Au2 Y1 in I4/mmm / LDA / lowest optical phonon at the zone centre (negative if imaginary): 84.68 cm⁻¹
beta1-NiZn in P4/mmm / PET-OMAD-S (machine-learned potential) / elastic constant C44: 110.8 GPa / Poisson's ratio (Hill average): 0.299 / longitudinal speed of sound in a polycrystal: 5.385 km/s / transverse speed of sound in a polycrystal: 2.883 km/s / elastic Debye temperature: 424.9 K
Ir3Cu in P-6m2 / PBEsol / resistivity at 300 K: 14.5 μΩ cm
tetragonal strontium carbide, +2% uniaxial deformation along [110] / TPSS / volume: 19.5 Å³/atom [lab value: unstrained SrC2 (I4/mmm): volume 19.09 Å³/atom (diffraction)]
ZrTiGe in R3m / PBE / formation energy: -0.24 eV/atom
delta-AuSn, under biaxial strain of +1.6% in the (11-20) plane, other dimensions fixed / r2SCAN / calculated band gap: 0.00 eV [lab value: unstrained AuSn (B8_1, P63/mmc): band gap 0 eV (a metal, no gap)]
Cl4 Li3 Na1 in Pm-3m / optB88-vdW / volume: 18.2 Å³/atom
Mo2AsB in P-6m2, on the lattice of Mo2AsP / PBE / density of states within about 0.2 eV of the Fermi level: 0.465 states/eV per atom / mean Fermi velocity: 3.999 10⁵ m/s
half-Heusler titanium cobalt antimonide, (001) biaxial strain, ε = +1.2% / GW (G₀W₀@PBE) / calculated band gap: 1.38 eV
hexagonal close-packed zinc, under biaxial strain of +4.5% in the (11-20) plane, other dimensions fixed / r2SCAN / calculated band gap: 0.00 eV [lab value: unstrained Zn (P63/mmc): band gap 0 eV (a metal, no gap)]
Nb2CAs MAX phase / r2SCAN / formation energy: -0.79 eV/atom
L12 scandium trialuminide in Pm-3m / PBEsol (remark: without LO-TO splitting) / highest zone-center phonon: 338 cm-1